DFT results

Calculations on MgP2O6 (P42/mnm) with MACE-MPA-0 (machine-learned potential) (remark: without LO-TO splitting) yield a maximum zone-center phonon frequency (no LO-TO splitting) of 969 cm⁻¹.
With DFT-PBE, we obtain for beta-NaFeO2-type lithium thioindate (under +0.75% shear between [100] and [010]) (remark: without LO-TO splitting) a maximum zone-center phonon frequency (no LO-TO splitting) of 361 cm⁻¹. In experiments on unstrained LiInS2 (Pna21), the highest zone-centre phonon is 400.4 cm⁻¹ (single crystal, polarized infrared reflectivity fit).
With PET-OMat-S (machine-learned potential), we obtain for ordered Ga0.5Al0.5Sb (P-4m2) (+2% strain applied along the [110] axis) (remark: without LO-TO splitting) a maximum zone-center phonon frequency (no LO-TO splitting) of 313 cm⁻¹.
Calculations on rhombohedral indium monoselenide with MACE-MPA-0+D3(BJ) (machine-learned potential) (remark: without LO-TO splitting) yield a maximum zone-center phonon frequency (no LO-TO splitting) of 222 cm⁻¹. Experimentally, it has a highest zone-centre phonon of 227 cm⁻¹ (gamma (layered), Raman).
With PET-OMat-S (machine-learned potential), we obtain for Ti3Pd3Ga2B (Amm2) (remark: without LO-TO splitting) a maximum zone-center phonon frequency (no LO-TO splitting) of 470 cm⁻¹.
With CHGNet 0.3.0 (machine-learned potential), we obtain for In3AlNAs3 (P3m1) (remark: without LO-TO splitting) a maximum zone-center phonon frequency (no LO-TO splitting) of 484 cm⁻¹.
Calculations on InAlS3 (P6_3/mmc) with DFT-PBEsol (remark: without LO-TO splitting) yield a maximum zone-center phonon frequency (no LO-TO splitting) of 448 cm⁻¹.
Calculations on Mg2ZnO3 (P-3m1) (+1.6% strain applied along the [0001] axis) with DFT-r2SCAN (remark: without LO-TO splitting) yield a maximum zone-center phonon frequency (no LO-TO splitting) of 629 cm⁻¹.
With PET-OMat-S (machine-learned potential), we obtain for HfZr2MoO8 (Pmm2) (remark: without LO-TO splitting) a maximum zone-center phonon frequency (no LO-TO splitting) of 646 cm⁻¹.
Calculations on KNaZn2F6 (Fm-3m) (under an applied pressure of 12 GPa) with DFT-PBE (remark: without LO-TO splitting) yield a maximum zone-center phonon frequency (no LO-TO splitting) of 633 cm⁻¹.
Calculations on LiRuP (P-62m) with PET-OMat-S (machine-learned potential) (remark: without LO-TO splitting) yield a maximum zone-center phonon frequency (no LO-TO splitting) of 496 cm⁻¹.
With DFT (LDA), we obtain for Ga2BAs3 (Imm2) ((010) biaxial strain, ε = -2%) (remark: without LO-TO splitting) a maximum zone-center phonon frequency (no LO-TO splitting) of 624 cm⁻¹.
Calculations on HfLiGe (I4/mmm) with PET-MAD-S 1.6 (machine-learned potential) (remark: without LO-TO splitting) yield a maximum zone-center phonon frequency (no LO-TO splitting) of 428 cm⁻¹.
Calculations on TiSnS4 (I-4) (uniaxial ε_[001] = +3%, ε_⊥ = 0) with DFT (LDA) (remark: without LO-TO splitting) yield a maximum zone-center phonon frequency (no LO-TO splitting) of 423 cm⁻¹.
With DFT-r2SCAN, we obtain for rock-salt indium nitride (remark: without LO-TO splitting) a maximum zone-center phonon frequency (no LO-TO splitting) of 284 cm⁻¹. Measurements on InN (F-43m) find a highest zone-centre phonon of 457 cm⁻¹ (film, Raman scattering).
With MACE-MPA-0 (machine-learned potential), we obtain for Ta3IrSi4 (Pm) (remark: doubtful: it relaxed to a cell whose proportions differ from the given one's by over 8%; without LO-TO splitting) a maximum zone-center phonon frequency (no LO-TO splitting) of 379 cm⁻¹.
With PET-OMat-S (machine-learned potential), we obtain for HfNbC2 (P4/mmm) ((001) biaxial strain, ε = +3%) (remark: without LO-TO splitting) a maximum zone-center phonon frequency (no LO-TO splitting) of 616 cm⁻¹.
Calculations on YAl2N3 (Cmcm) with DFT-PBE (remark: without LO-TO splitting) yield a maximum zone-center phonon frequency (no LO-TO splitting) of 761 cm⁻¹.
With MACE-MPA-0 (machine-learned potential), we obtain for a sheet of Al4TeSSe2 (remark: without LO-TO splitting) a maximum zone-center phonon frequency (no LO-TO splitting) of 409 cm⁻¹.
Calculations on ordered Sc0.5Al0.5N (P4/mmm) with DFT (LDA) (remark: without LO-TO splitting) yield a maximum zone-center phonon frequency (no LO-TO splitting) of 654 cm⁻¹.
Calculations on InHfN2F (P-6m2) with PET-MAD-S 1.6 (machine-learned potential) (remark: without LO-TO splitting) yield a maximum zone-center phonon frequency (no LO-TO splitting) of 767 cm⁻¹.
Calculations on a sheet of AgGaSSe (in the unit cell of InGaSSe) with PET-OMat-S (machine-learned potential) (remark: without LO-TO splitting) yield a maximum zone-center phonon frequency (no LO-TO splitting) of 247 cm⁻¹.
With DFT-PBEsol, we obtain for SnGeSiCO8 (Imm2) (remark: without LO-TO splitting) a maximum zone-center phonon frequency (no LO-TO splitting) of 2424 cm⁻¹.
With EAM (force field), we obtain for Fe2Co2PtNi7 (Pmm2) (remark: without LO-TO splitting) a maximum zone-center phonon frequency (no LO-TO splitting) of 309 cm⁻¹.